{"compound": "Al6 Co1 Ni2 Ru3", "space_group": "Amm2, #38", "system": "gold dopant on a ruthenium site (next to 8 Al, 2 Co, 1 Ni and 3 Ru), 1 in 6", "method": "r²SCAN", "lattice constant a [Å]": 2.960, "lattice constant b [Å]": 5.969, "lattice constant c [Å]": 17.20, "mean distance from the doped site to its 14 nearest neighbours [Å]": 2.767, "change in volume per atom [%]": 1.344}
{"compound": "Fe2 Ni3 Pt2", "space_group": "C2/m, #12", "method": "PBEsol", "lattice constant a [Å]": 4.536, "lattice constant b [Å]": 2.623, "lattice constant c [Å]": 14.58, "density [g/cm³]": 13.05, "mean distance to the nearest neighbour [Å]": 2.504, "mean distance from Fe to its 12 nearest neighbours [Å]": 2.592}
{"compound": "C1 K2 N2", "space_group": "C2/m, #12", "method": "HSE06", "lattice constant a [Å]": 5.791, "lattice constant b [Å]": 5.733, "lattice constant c [Å]": 5.830, "density [g/cm³]": 2.148, "mean distance to the nearest neighbour [Å]": 1.853, "β of the conventional cell [°]": 109.3, "lab value": "a = 5.788, b = 5.703, c = 5.786 Å (powder X-ray diffraction, on the paper's own axes)"}
{"compound": "PtIn5", "space_group": "I4/mcm", "method": "r²SCAN", "lattice constant a [Å]": 7.107, "lattice constant c [Å]": 10.99}
{"compound": "Pd3 V1", "space_group": "Pm-3m, #221", "system": "tin dopant on a palladium site, 1 in 24", "method": "r²SCAN", "remark": "not the ground state", "lattice constant a [Å]": 3.901, "mean distance from the doped site to its 12 nearest neighbours [Å]": 2.803, "change in volume per atom [%]": 1.442}
{"compound": "ThBi", "space_group": "Imma", "system": "Sb substituting for Bi (next to 4 Bi and 8 Th), 1 in 16", "method": "r²SCAN", "lattice constant a [Å]": 6.943, "lattice constant b [Å]": 10.66, "lattice constant c [Å]": 6.640, "mean distance from the doped site to its 12 nearest neighbours [Å]": 3.498, "change in volume per atom [%]": -0.339}
{"compound": "Sc3As2Te", "space_group": "P63/mmc", "system": "P substituting for Te, 1 in 8", "method": "r²SCAN", "lattice constant a [Å]": 3.942, "lattice constant c [Å]": 19.44, "mean distance from the doped site to its 6 nearest neighbours [Å]": 2.787, "change in volume per atom [%]": -1.084}
{"compound": "Hf2TiCN2", "space_group": "P-3m1", "system": "Zr substituting for Hf, 1 in 8", "method": "r²SCAN", "lattice constant a [Å]": 3.178, "lattice constant c [Å]": 7.708, "mean distance from the doped site to its 6 nearest neighbours [Å]": 2.289, "change in volume per atom [%]": 0.430}
{"compound": "F6 Ir1 K2", "space_group": "P-3m1, #164", "method": "r²SCAN", "lattice constant a [Å]": 5.768, "lattice constant c [Å]": 4.583, "lab value": "a = 5.789, c = 4.651 Å (diffraction)"}
{"compound": "Hg1 S4 Te4 Zn7", "space_group": "P3m1, #156", "system": "arsenic dopant on a tellurium site (site 4 of 4), 1 in 12", "method": "r²SCAN", "lattice constant a [Å]": 4.070, "lattice constant c [Å]": 27.16, "mean distance from the doped site to its 4 nearest neighbours [Å]": 2.382, "change in volume per atom [%]": -1.384}
{"compound": "Nb3AuN", "space_group": "R-3m", "system": "In substituting for Au, 1 in 7", "method": "r²SCAN", "lattice constant a [Å]": 6.010, "lattice constant c [Å]": 7.360, "mean distance from the doped site to its 12 nearest neighbours [Å]": 3.038, "change in volume per atom [%]": 0.589}
{"compound": "CsLi2Sb", "space_group": "Pmmn", "method": "r²SCAN", "lattice constant a [Å]": 4.816, "lattice constant b [Å]": 7.545, "lattice constant c [Å]": 7.060}